First-principles data

BCT-ZnO, -2.25% uniaxial strain along [100] / vdW-DF2 / volume 13 Å³ per atom [expt.: unstrained ZnO (P63mc): volume 11.90 Å³/atom (298 K, diffraction)]
barium zirconium titanium oxide Ba2ZrTiO6 in P4/mmm, #123 / MACE-MPA-0 (machine-learned potential) / volume 14 Å³ per atom
Ru5GeSi2 in P2/m, -3% biaxial strain in the (100) plane, other dimensions held / MACE-MPA-0 (machine-learned potential) / energy relative to the unstrained cell 56.10 meV/atom / mean in-plane stress, positive in tension -24.63 GPa
tungsten titanium molybdenum sulfide WTiMoS6, 2D sheet, -0.5% uniaxial strain in its plane, at right angles to a shortest lattice vector / optB86b-vdW / computed band gap 0.3 eV
BaSrTi2O6 in P4mm / GGA-PBE (remark: without LO-TO splitting) / highest zone-center phonon frequency 766 cm⁻¹
3C-SiC in F-43m / PET-OMat-S (machine-learned potential) (remark: doubtful: it includes the strain energy of another functional's geometry) / formation energy -0.3 eV per atom [expt.: formation enthalpy -65.3 kJ/mol (cubic, beta, 298.15 K)]
WMoTe4, sheet / rev-vdW-DF2 / ionization potential 5.0 eV
sodium tantalum niobium oxide Na2TaNbO6 in R3, #146, -0.75% biaxial strain in the (0001) plane / PBE0@PBE / computed band gap 7.0 eV
α-CsPbI3 / SevenNet-0+D3(BJ) (machine-learned potential) / longitudinal speed of sound in a polycrystal 2.251 km/s / transverse speed of sound in a polycrystal 1.062 km/s / elastic Debye temperature 96.52 K
lead titanium hafnium oxide Pb2TiHfO6 in I4mm, #107 / GGA-PBE / computed smallest direct gap 2.609 eV
yttrium oxide Y2O3 in R-3c, #167, +1.5% biaxial strain in the (0001) plane / GGA-PBEsol (remark: doubtful) / hole mass (harmonic mean over directions) 2.425 m_e
strontium manganese iron oxide Sr2MnFeO6 in Fm-3m, #225, at 5 GPa / GGA-PBEsol / largest spin moment on one atom 2.877 μB
shandite Co3Sn2S2, no spin / GGA-PBEsol / volume 15 Å³ per atom [expt.: Co3Sn2S2 (R-3m): volume 15.54 Å³/atom (diffraction)]
tungsten silicide WSi2 in Fm-3m, #225 / TPSS / density of states within about 0.2 eV of the Fermi level 0.738 states/eV per atom / mean Fermi velocity 5.001 10⁵ m/s
nickel tin antimonide Ni9Sn2Sb in I4/mmm, #139, -3% uniaxial strain along [100] / LDA / computed band gap 0.0 eV
InGa4P2Sb3 in R3m / GGA-PBEsol / formation energy -0.2 eV per atom
ZnPb3 intermetallic in P6_3/mmc, #194 / r²SCAN / formation energy 0.2 eV per atom
niobium phosphide Nb5P6 in P6_3/mcm, #193 / PET-OMat-S (machine-learned potential) / volume 17 Å³ per atom
BaSrSnTiO6 in F-43m, #216, at 5 GPa / GGA-PBEsol (remark: without LO-TO splitting) / highest zone-center phonon frequency 816 cm⁻¹
niobium oxide NbO2 in Fm-3m, #225, at 6 GPa / GGA-PBE / volume 10 Å³ per atom [expt.: NbO2 (I41/a) at ambient pressure: volume 11.69 Å³/atom (diffraction)]
Ti2Nb2CoRu3 in Fmmm / GGA-PBEsol (remark: doubtful) / lattice constant a 6.140 Å / lattice constant b 8.652 Å / lattice constant c 8.727 Å / density 9.223 g/cm³ / mean distance to the nearest neighbour 2.652 Å / shortest distance from Nb to its first shell of neighbours 2.652 Å
2H delafossite CuGaO2, +0.8% biaxial strain in the (0001) plane / GGA-PBE (remark: without LO-TO splitting) / highest zone-center phonon frequency 713 cm⁻¹ [expt.: unstrained CuGaO2 (rhombohedral delafossite, R-3m): highest zone-centre phonon 729 cm⁻¹ (Raman spectroscopy)]
platinum phosphide PtP2 in C2/c, #15 / GGA-PBE / mean distance from the Pt site to its 4 nearest neighbours 2.345 Å
indium selenide InSe in I4/mcm, #140, on the lattice of InTe / GGA-PBEsol / lowest optical phonon at the zone centre (negative if imaginary) -36.10 cm⁻¹
strontium hafnium titanium oxide Sr2HfTiO6 in Amm2, #38, -2% biaxial strain in the (001) plane / GGA-PBE (remark: doubtful) / mean electron effective mass 1.76 electron masses
L12 AuAg3 / rSCAN / mean Fermi velocity 11.12 10⁵ m/s
TaO2F in P4_2/mmc, #131, +3% biaxial strain in the (001) plane / LDA / computed band gap 1.9 eV [expt.: unstrained TaO2F (Pm-3m): optical gap 4.1 eV (powder, diffuse reflectance)]
RuIr2NbO8 in Cmm2, +1.6% uniaxial strain along [001] / LDA / net magnetic moment 0.0 μB per atom
TiW intermetallic in P4/mmm, #123 / GGA-PBE / volume 17 Å³ per atom
Ge2C in P3m1, #156 / GGA-PBE / volume 15 Å³ per atom
BaTiO2S in Pmm2, #25 / r²SCAN (remark: doubtful) / mean electron effective mass 0.60 electron masses
Cd3TeO6 in P2_1/c, #14 / GGA-PBEsol / lattice constant a 5.516 Å / lattice constant b 5.664 Å / lattice constant c 9.771 Å / density 7.387 g/cm³ / mean distance to the nearest neighbour 2.033 Å / β of the conventional cell 124.3 ° [expt.: a = 5.499, b = 5.639 Å (X-ray diffraction, on the paper's own axes)]